Band gap: calculated and measured

orthorhombic perovskite SrPbO3: calculated: HSE06, corrected for spin-orbit coupling 1.40 eV; DFT-LDA 0.89 eV; GW (G₀W₀@r2SCAN) 1.57 eV; RPBE 0.72 eV; r2SCAN with spin-orbit coupling, on the r2SCAN structure 0.99 eV; HSE 1.38 eV; PBE0 2.08 eV; GGA-PBEsol 0.90 eV | expt.: 1.76 eV (optical)
monoclinic DyNbO4: calculated: r²SCAN 1.37 eV; SCAN+rVV10 1.46 eV; HSE 5.05 eV; HISS 5.90 eV; DFT-LDA 0.00 eV; HSEsol 4.88 eV | expt.: 4.9 eV (monoclinic fergusonite, powder, 300 K, diffuse reflectance); 4.93 eV (monoclinic fergusonite, powder, UV-vis diffuse reflectance)
AgBi3S5 (C2/m): calculated: AM05 0.49 eV; SCAN+rVV10 0.61 eV; HSE06 with spin-orbit coupling 0.60 eV; r²SCAN 0.74 eV; DFT-LDA 0.28 eV; GGA-PBE 0.48 eV; HSE 1.11 eV; GGA-PBEsol 0.35 eV | expt.: 0.6 eV (polycrystal, 295 K, diffuse reflectance absorption edge)
CeAuAl3 (I4mm): calculated: r²SCAN 0.00 eV | expt.: 0 eV (tetragonal BaNiSn3 type, metallic, no gap)